DFT results

compound & space group & system & theory & remark & result & experiment \\
\hline
ordered Si0.125Ge0.875 & P3m1, #156 & -3% axial strain in the [0001] direction & Tersoff (force field) & - & volume 21.8 Å³ per atom & - \\
NbRh3 & Pm-3m, #221 & - & GGA-PBEsol & - & near-Fermi-level density of states (DOS, window half-width ≈ 0.2 eV) 0.550 states/eV per atom; average band velocity magnitude at EF 5.309 10⁵ m/s; isotropic shear modulus μ (Hill approximation) 167.3 GPa; Hill Young's modulus EH 419.5 GPa; C11 450.5 GPa; C12 200.6 GPa & - \\
Bi3SbTe6 & R3m, #160 & - & PBE+D3(BJ) & - & volume 33.1 Å³ per atom & - \\
Cd3SSe2 & R3, #146 & +1% (0001) biaxial strain & PBE+D3(BJ) & - & electron band mass 0.08 m₀ & - \\
Bi4Se3 & R-3m & - & GGA-PBEsol & - & volume 29.6 Å³ per atom & volume 30.08 Å³/atom (diffraction) \\
ordered AlP0.5Sb0.5 & R3m, #160 & - & r²SCAN & - & E_f -0.42 eV atom⁻¹ & - \\
CoCuSbP & P3m1, #156 & +2% (11-20) biaxial strain & SevenNet-0 (machine-learned potential) & - & volume 16.0 Å³ per atom & - \\
MgCdCu2O4 & P4mm, #99 & - & r²SCAN & - & a-axis length 3.902 Å; density ρ 5.108 g/cc; mean nearest-neighbour distance 1.991 Å & - \\
lead hafnium oxide & Pm-3m, #221 & at the lattice parameters of PbTiO3 & mBJ & - & electron band mass 0.31 m₀ & - \\
Zn6S5Se & P3m1, #156 & +1.5% biaxial strain parallel to (0001), zero out-of-plane strain & HSE06@PBE & - & calculated energy gap 2.65 eV & - \\
AuCuSb2 & P-3m1, #164 & - & PET-OMat-S (machine-learned potential) & - & volume 22.1 Å³ per atom & - \\
Hf2ZrNbO8 & Pmm2 & +2.4% uniaxial strain along [001] & GGA-PBEsol & doubtful & near-Fermi-level density of states (DOS, window half-width ≈ 0.4 eV) 0.261 states/eV per atom & - \\
GeSi5 & C2/m, #12 & -1% axial strain in the [010] direction & HSE06 & - & calculated direct band gap 1.310 eV & - \\
InAlPSb & Pmm2, #25 & +0.75% axial strain in the [100] direction & GGA-PBEsol & - & elastic strain energy 0.392 meV atom⁻¹; σ (uniaxial, tension positive) 0.618 GPa & - \\
BaAlSiH & P3m1, #156 & +0.5% (0001) biaxial strain & revPBE & - & volume 21.9 Å³ per atom & - \\
Cd2SnO4 & Pbam & - & MACE-MPA-0 (machine-learned potential) & - & energy relative to the Imma phase -0.96 meV atom⁻¹ & - \\